Compound	Symmetry	Functional	Result	measured
BiTeI	P3m1	r2SCAN	a-axis lattice constant 4.397 Å; cell length c 7.270 Å	a = 4.31, c = 6.83 Å (CdI2 type (C6))
alpha-Sn	Fd-3m	r2SCAN	cohesive energy per atom 3.22 eV/atom	cohesive energy 72 kcal/mol (grey tin, diamond structure, enthalpy of atomisation at 298 K)
fluorite CdF2	-	PET-OMat (a learned potential that was trained on PBE), at its own relaxed structure and not DFT's	volume per atom 14 Å^3/atom	volume 13.03 Å³/atom (diffraction)
tetragonal LaC2	I4/mmm	HSE06	a-axis lattice constant 3.941 Å; cell length c 6.547 Å	a = 3.934, c = 6.572 Å (CaC2 type, 297 K, neutron diffraction)
LaAgSb2	P4/nmm, tetragonal	r2SCAN	cohesive energy per atom 3.82 eV/atom	-
layered LiVO2	R-3m	vdW-DF2	volume per atom 9 Å^3/atom	-
cubic BaTiO3	-	optB88-vdW	a-axis lattice constant 4.006 Å	a = 4.01 Å (cubic, above 120 C)
ScSI	Pmmn, orthorhombic	BEEF-vdW	a-axis lattice constant 3.954 Å; b 5.103 Å; cell length c 9.601 Å	-